Computed values

PBEsol gives a neutral vacancy on the nitrogen sublattice in rhombohedral Al3NO3 (space group R-3m) (56-atom supercell) an average displacement of first-nearest-neighbor atoms away from the defect site of -0.004 Å and a displacement d_max of the most displaced host atom of 0.055 Å. LDA predicts that monoclinic TiCl4 (space group C2/c) has a volume of 22.1 A^3/atom. As measured, TiCl4 (P21/c) has a volume of 29.62 Å³/atom (150 K, diffraction). PBEsol predicts that a neutral carbon interstitial in calcite-type ZnCO3 (40-atom supercell, referenced to the pure elements) has a defect formation energy of 4.80 eV. LDA predicts that a (100) slab of argutite (GeO2) (9.0 Å thick film) has a calculated energy band gap of 2.00 eV. In the lab, bulk GeO2 (rutile, P42/mnm) shows a band gap of 4.68 eV. rev-vdW-DF2 predicts that an isolated sheet of monoclinic W2S3Se (space group Pm) (layer count 2) (remark: doubtful) has an ionization potential of 5.45 eV. PBEsol predicts that orthorhombic CdZn3O4 (space group Amm2) (remark: doubtful: the gap is so narrow that the bands may be inverted) has an average electron effective mass of 0.09 m_0. PBEsol predicts that vanadium replacing chromium in orthorhombic CrB4 (space group Immm) (25% V-doped) has an average DOS within approximately ±0.4 eV of the Fermi level of 0.189 states/eV per atom. SCAN gives a tetragonal AgGaS2(110) slab (4.1 Å thick film) an electron affinity of 3.69 eV. PBEsol predicts that a sheet of GeBi2Te4 (remark: doubtful) has an ionization potential of 4.63 eV. PBE+D3(BJ) gives tetragonal CdHgI4 (space group P-4m2) a mean clamped-ion dielectric constant of 5.349. PBE gives a neutral carbon-on-silicon antisite (site 1 of 2) in 4H-SiC (space group P63mc) (32-atom supercell) an average displacement of first-nearest-neighbor atoms away from the defect site of -0.180 Å and a displacement d_max of the most displaced host atom of 0.205 Å. PBEsol predicts that a rhombohedral Mg2Zn3S5(11-20) slab (space group R3m) (5.8 Å thick film) has an average nearest-neighbor distance of 2.304 Å, a film thickness measured between the outermost atomic centers of 4.259 Å and a shortest interatomic distance of 2.237 Å. r2SCAN predicts that monoclinic Sc3Y2AlN6 (space group C2) has a bulk modulus B of 173 GPa. HSE06@PBE predicts that an isolated sheet of Sb4SeTe5 has an electron affinity of 4.22 eV. PBEsol gives the (110) surface of Cs2RbI3 (space group I4/mmm) (3.8 Å film) an E_surf of 0.09 J/m^2. PBEsol predicts that tetragonal CoAgAl2 (space group P4/mmm) has a magnetic moment per atom of 0.13 Bohr magnetons per atom. PBE gives cubic ReO3 (space group Pm-3m) (remark: doubtful) an average DOS within approximately ±0.4 eV of the Fermi level of 0.249 states/eV per atom. PBEsol predicts that fluorine replacing oxygen (site 3 of 8) in rhombohedral Mg5Zn3O8 (space group R3m) (12.5% F-doped) has an average distance from the impurity site to the 6 nearest atoms of 2.381 Å and a relative change in volume per atom of 11.59 %. r2SCAN+D3(BJ)-ATM+SOC predicts that a matlockite-type SrFCl(100) slab (10.4 Å thick film) has an electron affinity of 0.95 eV. PBE predicts that an orthorhombic MoPt2(010) slab (space group Immm) (9.8 Å thick film) (remark: doubtful: it includes the strain energy of another functional's geometry) has an E_surf of 2.78 J/m^2. SevenNet-l3i5 (machine-learned potential) predicts that an orthorhombic PtSi(001) slab (9.0 Å thick film) has an E_surf of 1.27 J/m^2. PBEsol predicts that a 4H-ZnS(11-20) slab (7.6 Å thick film) has an average nearest-neighbor distance of 2.262 Å, a film thickness measured between the outermost atomic centers of 6.037 Å and a shortest interatomic distance of 2.239 Å. PBE predicts that monoclinic MgZn (space group C2/m) has a volume of 18.2 A^3/atom. r2SCAN gives a (010) slab of rammelsbergite (NiAs2) (space group Pnnm) (11.5 Å thick film) an average DOS within approximately ±0.2 eV of the Fermi level of 0.452 states/eV per atom.